DFT (PBEsol) run on L12 SnPt3 finished: volume per atom = 16.1 Å³ per atom [measured: volume = 16.00 Å³/atom (diffraction)]
MACE-MPA-0 (machine-learned potential) run on VCuOTe [P4/nmm, No. 129], (001)-plane biaxial strain: -0.5% finished: volume per atom = 16.9 Å³ per atom
DFT (PBE) run on ZrTi2N3 [I4/mmm] finished: volume per atom = 10.6 Å³ per atom
DFT (PBE) run on NiMnBa2O6 [P4/mmm, No. 123], uniaxial strain ∥ [110]: -0.5% finished: volume per atom = 12.4 Å³ per atom
PET-OMat-S (machine-learned potential) run on Sn6In2CuAu [C2, No. 5] finished: volume per atom = 25.3 Å³ per atom
rev-vdW-DF2 run on ZnSn2CaO4 [P4mm, No. 99] finished: volume per atom = 15.2 Å³ per atom
MACE-MPA-0 (machine-learned potential) run on AgLiCO3 [P1, No. 1], P1-ordered, unlike-pair fraction 67% (remark: doubtful: it relaxed to a cell whose proportions differ from the given one's by over 8%) finished: volume per atom = 13.4 Å³ per atom
rigid-ion Morse (force field) run on SnTi2Ba3O9 [Pmm2, No. 25] (remark: doubtful) finished: volume per atom = 13.2 Å³ per atom